BaAl2ZrO6 (P4/mmm), at 10 GPa by LAK -> volume 10.2 Å³ per atom
ClFeMoO4 (P4/nmm, no. 129) by rVV10 -> volume 17.2 Å³ per atom; vs experiment: volume 16.24 Å³/atom (diffraction)
CH3F2NOS (P-1) by rVV10 -> volume 11.1 Å³ per atom
C49 Si2Ti (Cmcm, no. 63) by r2SCAN meta-GGA -> volume 14.2 Å³ per atom; vs experiment: Si2Ti (Fddd): volume 14.14 Å³/atom (diffraction)
B19 PdTi (Pmma, no. 51), -1% uniaxial strain parallel to [001] by HSE06 hybrid DFT -> volume 15.3 Å³ per atom; vs experiment: unstrained PdTi (Pm-3m): volume 16.08 Å³/atom (diffraction)
Ag8CuSb3 (P3m1) by SevenNet-0 (machine-learned potential) -> volume 20.7 Å³ per atom
Se8TaW3 (P-6m2, no. 187), +2% uniaxial strain parallel to [11-20] by rev-vdW-DF2 -> volume 21.2 Å³ per atom
La2MgO5Pb (Immm, no. 71) by MACE-MPA-0 (machine-learned potential) -> volume 15.4 Å³ per atom
AlFeRuZr (F-43m, no. 216) by DFT-LDA -> volume 13.9 Å³ per atom
C7H4BrNO (P21), at 2 GPa by rVV10 -> volume 10.3 Å³ per atom; vs experiment: C7H4BrNO (P21) at ambient pressure: volume 11.71 Å³/atom (100 K, diffraction)
CsI4MgRb (Cmmm, no. 65) by DFT (PBEsol) -> volume 43.6 Å³ per atom
Ti4MoGeSi2 (Imm2), +2.4% biaxial strain in the (001) plane by r2SCAN meta-GGA -> volume 15.4 Å³ per atom
AsGePPbSn (P1, no. 1) by PET-MAD-S 1.6 (machine-learned potential) -> volume 26.9 Å³ per atom
NiP2Si (Ima2, no. 46) by DFT (PBEsol) -> volume 16.6 Å³ per atom
V3GaC (Cmcm), at 6 GPa by PET-MAD-S 1.6 (machine-learned potential) -> volume 11.6 Å³ per atom
Al5Co4Cu (P4/mmm, no. 123) by DFT (PBEsol) -> volume 11.6 Å³ per atom
AlB2N8Sc5 (P3m1, no. 156), P = 3 GPa by r2SCAN meta-GGA -> volume 11.8 Å³ per atom
Mn2Co3Si (P-3m1) by DFT (PBEsol) -> volume 10.9 Å³ per atom
ZrCo6Ge4Si2 (P-6m2), +1% biaxial strain in the (0001) plane by DFT (PBEsol) -> volume 12.6 Å³ per atom
HfO6PtSr2 (Fm-3m, no. 225), P = 2.5 GPa by HSE06 hybrid DFT -> volume 12.8 Å³ per atom
CoNi8Pt4 (C2/m, no. 12) by MACE-MPA-0 (machine-learned potential) -> volume 12.6 Å³ per atom
Ag2O2Pd (Immm, no. 71), +2% biaxial strain parallel to (010) by PET-MAD-S 1.6 (machine-learned potential) -> volume 14.0 Å³ per atom; vs experiment: unstrained Ag2O2Pd (Immm): volume 13.56 Å³/atom (diffraction)
F6TlU (R-3, no. 148) by DFT (PBEsol) -> volume 17.7 Å³ per atom
S2Ti (P63mc, no. 186) by DFT-LDA -> volume 17.8 Å³ per atom; vs experiment: S2Ti (C2/m): volume 39.12 Å³/atom (diffraction)
CH3N3O2S (P-1, no. 2) by SevenNet-0+D3(BJ) (machine-learned potential) (remark: doubtful: it relaxed to a cell whose proportions differ from the given one's by over 8%) -> volume 10.9 Å³ per atom; vs experiment: volume 11.45 Å³/atom (120 K, diffraction)
AgAlPbS4 (C2, no. 5) by PET-OMAD-S (machine-learned potential) -> volume 23.3 Å³ per atom
Rh8V (I4/mmm, no. 139), P = 3 GPa by HISS -> volume 13.1 Å³ per atom
AgIn2LiSe4 (I-4, no. 82), -1% biaxial strain parallel to (100) by PET-MAD-S 1.6 (machine-learned potential) -> volume 26.9 Å³ per atom
O6Sn2Ti (P-31c, no. 163) by rigid-ion Morse (force field) -> volume 11.4 Å³ per atom
IrPt5 (C2/m, no. 12), P = 16 GPa by HSE06 hybrid DFT -> volume 14.2 Å³ per atom
Ir3Ru7 (P-6m2, no. 187) by DFT (PBEsol) -> volume 13.5 Å³ per atom
Ir2NbRu (Cmcm, no. 63) by MACE-MPA-0 (machine-learned potential) -> volume 15.0 Å³ per atom